- cubic sodium hexafluoroniobate (NaNbF₆) (Fm3̄m, cubic), constrained to the InNbF₆ lattice: evGW0@PBEsol calculated E_g 11.58 eV
- orthorhombic Al₃P₂As (Imm2, orthorhombic), biaxially strained by +1.6% in the (001) plane: r2SCAN a-axis lattice constant 3.981 Å, lattice parameter b 11.94 Å, c 5.449 Å, calculated density 2.794 g/cm^3, mean distance to the closest neighbouring atom 2.394 Å, minimum first-shell distance around Al 2.382 Å
- Ru5Pt (P-6m2): rev-vdW-DF2 cell volume per atom 13.8 Å^3/atom
- orthorhombic Au₃Sr₂Si (Pmm2, orthorhombic): PBEsol cell volume per atom 23.9 Å^3/atom
- monoclinic ordered Ga₀.₆In₀.₄As₀.₈Sb₀.₂ (Cm, monoclinic): SevenNet-0 (machine-learned potential) lowest optical phonon frequency at Γ (imaginary shown as negative) 51.76 cm⁻¹
- NaLi2BrI2 (I4/mmm), at 1 GPa: r2SCAN+D3(BJ) (remark: without LO-TO splitting) highest Γ-point phonon frequency 201 cm⁻¹
- trigonal TaSi₃C₄ (P3m1, trigonal): r2SCAN calculated density 5.756 g/cm^3, mean distance to the closest neighbouring atom 1.919 Å, a-axis lattice constant 3.137 Å, c 10.61 Å, ⟨d_NN⟩ (Ta site, 4-fold coordination) 2.069 Å
- orthorhombic PtCu₃Mo₄ (Fmm2, orthorhombic): rev-vdW-DF2 electronic DOS in a window of about ±0.2 eV centered on the Fermi energy 0.684 states/eV per atom
- rhombohedral MgBa₂B₂O₆ (R3̄m, rhombohedral): PBEsol cell volume per atom 12.2 Å^3/atom; vs observed: volume = 12.38 Å³/atom (diffraction)
- Al3InSi2O10 (Pnn2): r2SCAN effective mass of electrons 0.42 mₑ
- trigonal ordered In₀.₇₅Ga₀.₂₅P (P3m1, trigonal): PBEsol cell volume per atom 24.1 Å^3/atom
- ScGaAl2N4 (P3m1), +0.5% uniaxial strain along [0001]: r2SCAN+D3(BJ)-ATM cell volume per atom 11.6 Å^3/atom
- tetragonal Zn₃BeS₄ (P4̄m2, tetragonal): TASK m_h* (harmonic average over directions) 0.484 mₑ
- triclinic HgHCl (P1, triclinic): SG4 effective mass of electrons 0.60 mₑ
- tetragonal Cu₃IrMg₄ (P4/mmm, tetragonal): MS0 calculated E_g 0.00 eV
- rhombohedral BaB₂GeO₆ (R3̄, rhombohedral), +1.5% strain along the [0001] axis, no transverse cell relaxation: PBEsol lowest optical phonon frequency at Γ (imaginary shown as negative) 95.34 cm⁻¹, average electronic part of the relative permittivity 3.342, n_∞ (orientational average) 1.828, optical birefringence (extraordinary minus ordinary) -0.106